- NiS₄V₂ in C2/m, #12, shear strain of +1.12% between the [100] and [010] directions: DFT (PBE) density of states N(E) averaged over approximately EF ± 0.2 eV 0.784 states/eV per atom, strain energy per atom 0.239 meV/atom, shear stress 0.467 GPa
- NbP in I4₁md, #109, (100) biaxial strain, ε = +0.5%: DFT (PBEsol) (remark: without LO-TO splitting) top zone-centre optical mode 388 cm^-1 [experimental value: unstrained NbP (non-centrosymmetric body-centred tetragonal (NbAs type), I41md): highest zone-centre phonon = 389.2 cm⁻¹ (single crystal, 300 K, polarized micro-Raman)]
- WMoTe4, sheet: r2SCAN meta-GGA ionisation energy 4.95 eV
- ordered Zr₀.₂₅Ti₀.₇₅O₂ in Cm, #8, (100) biaxial strain, ε = -2%: MACE-MPA-0+D3(BJ) (machine-learned potential) strain energy per atom 8.215 meV/atom, mean in-plane stress σ∥ (positive = tensile) -5.196 GPa
- AuCu5Sn6 in P-3m1, +1.5% uniaxial strain along [0001]: optB86b-vdW density of states N(E) averaged over approximately EF ± 0.4 eV 0.332 states/eV per atom
- PtY₂Zn in P4/mmm, #123, (001) biaxial strain, ε = +0.5%: DFT (PBEsol) density of states N(E) averaged over approximately EF ± 0.2 eV 0.605 states/eV per atom, Fermi velocity averaged over the Fermi surface 4.671 10⁵ m/s, strain energy per atom 0.444 meV/atom, mean in-plane stress σ∥ (positive = tensile) 0.773 GPa
- demicheleite-(Br) (BiBrS) in Pnma, #62, uniaxially strained by +2.25% along [010]: r2SCAN+D3(BJ) average volume per atom 27.5 A^3/atom [experimental value: unstrained BiBrS (Pnma): volume = 26.00 Å³/atom (diffraction)]
- NbRhCoAg in Pmmm, +3% biaxial strain in the (001) plane: DFT (PBEsol) average volume per atom 14.5 A^3/atom
- LiBSe2 in Cm, at 10 GPa: PET-OMat-S (machine-learned potential) average volume per atom 15.8 A^3/atom
- Fe₆Ga₆Mn in Immm, #71: DFT (PBE) formation energy from the elements -0.15 eV per atom
- Nb₂O₁₀PTa in P4̄, #81: PET-OMat-S+D3(BJ) (machine-learned potential) elastic stiffness c44 37.04 GPa
- CaO₃Ti in R3m, #160: GW (G0W0 from PBE) calculated direct band gap 4.840 eV [experimental value: CaO3Ti (orthorhombic perovskite, Pnma): smallest direct gap = 3.5 eV (Gamma-Gamma, approximate)]